Formula, Space group, System, Theory, Remark, Result, expt.
monoclinic C6H8Cl2N2Ni, P2/c, at 1.5 GPa, r²SCAN+rVV10, -, a-axis length 6.574 angstrom; lattice parameter b 10.03 angstrom; c lattice constant 6.453 angstrom; D_calc 2.082 g/cc; mean nearest-neighbour (NN) spacing 1.254 angstrom; shortest Cl–neighbor distance in the first coordination shell 2.175 angstrom, -
tetragonal Mo13W2Ta, P4/mmm, -, LDA (VWN), doubtful, density of states within about 0.4 eV of the Fermi energy 0.601 states/eV per atom, -
rutile stannic oxide, P42/mnm, +2.25% [110]/[001] shear strain, r²SCAN, -, elastic strain energy 1.913 meV/atom; shear stress τ 2.250 GPa, -
monoclinic AuK2Rb2Br2Cl, P2/m, -, vdW-DF3-opt2, -, calculated band gap 3.2 eV, -
orthorhombic Al2Fe3Mn, Cmmm, at 8 GPa, vdW-DF2, -, density of states within about 0.2 eV of the Fermi energy 0.914 states/eV per atom; spin polarization near the Fermi level 40.68 %; largest atomic spin magnetic moment 1.368 Bohr magnetons, -
Au2Al2C3, R3m, at 1.5 GPa, r²SCAN, -, a-axis length 3.384 angstrom; D_calc 8.672 g/cc; mean nearest-neighbour (NN) spacing 1.999 angstrom; shortest Al–neighbor distance in the first coordination shell 1.960 angstrom; longest Al bond length in the first coordination shell 2.113 angstrom; dilatation ΔV/V -1.085 %, -
tetragonal Zn3BeTe4, I-42m, -, rVV10, doubtful: it includes the strain energy of another functional's geometry, heat of formation -0.4 eV atom⁻¹, -
tetragonal GaCuCl4, I-4, -, GGA-PBEsol, -, "C33 22.00 GPa; C44 10.62 GPa; speed of sound (longitudinal, polycrystalline) 2.360 km/s; transverse sound velocity vt of the polycrystalline aggregate 1.452 km/s; Debye temperature ΘD from the average sound velocity 163.5 K", -
monoclinic Mn2Gd2O7, C2/m, -, r²SCAN, -, density of states within about 0.4 eV of the Fermi energy 0.210 states/eV per atom; spin polarization near the Fermi level 100 %; largest atomic spin magnetic moment 6.781 Bohr magnetons, -
La2Rh4FeSb3, P-4m2, -, AM05, -, density of states within about 0.2 eV of the Fermi energy 0.734 states/eV per atom; spin polarization near the Fermi level -17.84 %; largest atomic spin magnetic moment 2.886 Bohr magnetons, -
Y4Cu2ZnGa, R-3m, -, GGA-PBEsol, -, heat of formation -0.3 eV atom⁻¹, -
BeCd3S2Se2, R3m, -, GGA-PBEsol, -, heat of formation -0.6 eV atom⁻¹, -
trigonal TlAu6La2, P-3m1, -, PET-MAD-S 1.6 (machine-learned potential), without LO-TO splitting, highest phonon wavenumber at q = 0 (without LO–TO splitting) 137 1/cm, -
S, P21/c, +1% biaxial strain in the (010) plane, revM06, -, calculated smallest direct gap 5.074 eV, -
trigonal MoNbSe4, P-3m1, under uniaxial strain of +1.5% in the [11-20] direction, LDA, -, calculated band gap 0.0 eV, -
orthorhombic Ti2SiGeO8, Pmma, -, SevenNet-0 (machine-learned potential), -, compression modulus 213 GPa, -
rhombohedral SnU, R-3m, under uniaxial strain of +0.8% in the [0001] direction, HSE, doubtful: it relaxed to a cell whose proportions differ from the given one's by over 8%, calculated band gap 0.0 eV, -
MnP-type IrSi, Pnma, +1.5% uniaxial strain along [010], GGA-PBEsol, -, mean atomic volume 14 Å^3/atom, unstrained IrSi (Pnma): volume 13.99 Å³/atom (diffraction)
orthorhombic PbIn3Ru2, Pmna, -, GGA-PBEsol, -, density of states within about 0.4 eV of the Fermi energy 0.594 states/eV per atom; G_Hill 53.50 GPa; E_Hill 137.4 GPa; highest phonon frequency at q = 0 for the cell used in the calculation 234.2 1/cm; energy relative to the ordered Fmmm structure 0.994 meV/atom; polycrystalline Poisson's ratio ν (Hill average) 0.285, -
cubic MnFe4AgSe8, F-43m, -, GGA-PBEsol, not the ground state, mean atomic volume 18 Å^3/atom, -
orthorhombic FeY2C, Immm, ↑↓↑↓ spin stacking of (001) planes, GAM, -, density of states within about 0.4 eV of the Fermi energy 1.113 states/eV per atom; largest atomic spin magnetic moment 2.630 Bohr magnetons; total energy with respect to the ferromagnetically initialised solution 71.52 meV per Fe atom, -
orthorhombic HgMgSi2As4, Ama2, -, LDA, doubtful: it includes the strain energy of another functional's geometry, energy relative to the ordered I-4 structure 84.67 meV/atom, -
rhombohedral Ni2Co3Pd2, R3m, (11-20) in-plane biaxial strain of -3%, GGA-PBEsol, -, εzz (z normal to the (11-20) plane) 2.831 %, -
monoclinic C6H4BBrO2, C2/c, -, LDA, doubtful, harmonic mean of the directional hole effective masses 2.857 m₀, -
inverse Heusler Mn2CoSi, F-43m, -, GGA-PBEsol, -, density of states within about 0.2 eV of the Fermi energy 0.767 states/eV per atom; avg. Fermi velocity vF 1.373 10⁵ m/s; spin polarization near the Fermi level 97.38 %; largest atomic spin magnetic moment 2.436 Bohr magnetons, -
trigonal Al2Cr3HfC2, P3m1, -, HSEsol+SOC, -, density of states within about 0.2 eV of the Fermi energy 0.280 states/eV per atom, -
LiOsBi2O6, R3, -, SevenNet-0 (machine-learned potential), -, "C44 23.44 GPa; polycrystalline Poisson's ratio ν (Hill average) 0.301; speed of sound (longitudinal, polycrystalline) 3.079 km/s; transverse sound velocity vt of the polycrystalline aggregate 1.643 km/s; Debye temperature ΘD from the average sound velocity 231.1 K", -
Fe2P-type Pd2Ge, -, -, GGA-PBEsol, -, density of states within about 0.2 eV of the Fermi energy 0.226 states/eV per atom, -
La2CuAu3Sn4, P-4m2, +0.8% biaxial strain in the (110) plane, r²SCAN, -, εzz (z normal to the (110) plane) -0.802 %, -
TiZnCd2, P4/mmm, on the lattice of TiZnIn2, WC, -, density of states within about 0.2 eV of the Fermi energy 0.944 states/eV per atom; avg. Fermi velocity vF 3.136 10⁵ m/s; largest atomic spin magnetic moment 0.001 Bohr magnetons, -
monoclinic IrCo3Rh8Mo4, Cm, -, GGA-PBEsol, -, calculated band gap 0.0 eV, -
W3MoSe6Te2, Pmm2, +4.5% shear strain between [010] and [001], rev-vdW-DF2, -, elastic strain energy 2.249 meV/atom; shear stress τ 0.665 GPa, -